monoclinic AsClCuGa (No. 9), +1.5% uniaxial strain along [010], other dimensions held
functional: GGA-PBEsol
calculated E_gap: 0.19 eV

rhombohedral AsK3Li3P (No. 160), +0.8% biaxial strain in the (0001) plane
functional: HSE06@PBE
calculated E_gap: 1.74 eV

CuAu-ordered AlGaAs2 (P-4m2)
functional: GW (G₀W₀@PBE)
calculated E_gap: 1.62 eV

tetragonal CCeMo2Si2 (No. 123), +0.5% biaxial strain in the (110) plane
functional: GGA-PBEsol
calculated E_gap: 0.00 eV
measured: unstrained CCeMo2Si2 (P4/mmm): band gap = 0 eV (a metal, no gap)